Computed values

Within r2SCAN, Ta₄NiGa in I422, #97 is found to have a K0 of 215 GPa.
Y₆WO₁₂ in R3̄, #148 was studied in r2SCAN, where its K0 equals 156 GPa.
Within r2SCAN, MgBe₂N₂ in P3̄m1, #164 is found to have a K0 of 198 GPa.
Within r2SCAN, AlSiTe in R3̄m, #166 is found to have a K0 of 24 GPa.
W2Ir3B5 in P-6m2 was studied in r2SCAN, where its K0 equals 320 GPa.
calcium hexaboride in Pm3̄m, #221 was studied in r2SCAN, where its K0 equals 155 GPa. As measured, it has a bulk modulus of 170 GPa (powder, synchrotron XRD in a diamond anvil cell at room temperature).
Ba₂OTe in P4/nmm, #129 was studied in r2SCAN+rVV10, where its K0 equals 41 GPa.
LaHf₃N₅ in Cmcm, #63 was studied in r2SCAN, where its K0 equals 212 GPa.
Within PBEsol, zinc-blende InP in F-43m is found to have a K0 of 67 GPa. In the lab, InP (F-43m) shows a bulk modulus of 71.1 GPa (zincblende, single crystal, 300 K, from measured elastic constants, ultrasonic wave velocities).
NbNi in R-3m was studied in r2SCAN, where its K0 equals 209 GPa.
Within r2SCAN+rVV10, Zn₄MnTe₄S in I4̄, #82 is found to have a K0 of 54 GPa.
Tm₄Zr₃O₁₂ in P1̄, #2 was studied in r2SCAN, where its K0 equals 179 GPa.
Within r2SCAN+rVV10, Ag₂ZnGeSeS₃ in Cm, #8 is found to have a K0 of 66 GPa.
Y2Al3 in Immm was studied in r2SCAN, where its K0 equals 74 GPa.
Within r2SCAN+rVV10, Rb₂HgSe₂ in Pbam, #55 is found to have a K0 of 17 GPa.
Y₂Zr₂N₃ in C2/m, #12 was studied in r2SCAN, where its K0 equals 159 GPa.